Simulation summary

compound  symmetry  functional  largest share of its atoms other than O and H that dissolve or leave as gas at pH 0 from 1.23 to 1.8 V [%]  volume of the solids with oxygen that it turns into where it is least stable at pH 0 from 1.23 to 1.8 V, over its own  largest driving force to decompose in water at pH 0 from 1.23 to 1.8 V [eV per atom]
MnO₄Ta  P1̄  a Pourbaix diagram (r²SCAN+U, with tabulated energies of ions and oxides)  50  0.6  0.24
LiMnO(AsO4)  P-1  a Pourbaix diagram (r²SCAN+U, with tabulated energies of ions and oxides)  100  0.0  0.23
BiMnO₆Te  C2  a Pourbaix diagram (r²SCAN+U, with tabulated energies of ions and oxides)  100  0.4  0.13
Co₂CuLi₂O₆  C2/m  a Pourbaix diagram (r²SCAN+U, with tabulated energies of ions and oxides)  100  0.0  0.45
Ba₂MnO₆Ta  I4/mmm  a Pourbaix diagram (r²SCAN+U, with tabulated energies of ions and oxides)  75  0.3  0.48
wolframite-type MoNiO₄  -  a Pourbaix diagram (r²SCAN+U, with tabulated energies of ions and oxides)  100  0.0  0.14
MnO₄Sn  I4₁md  a Pourbaix diagram (r²SCAN+rVV10, with tabulated energies of ions and oxides)  50  0.6  0.18
BaMn₂O₃  Immm  a Pourbaix diagram (r²SCAN+U, with tabulated energies of ions and oxides)  100  0.0  1.45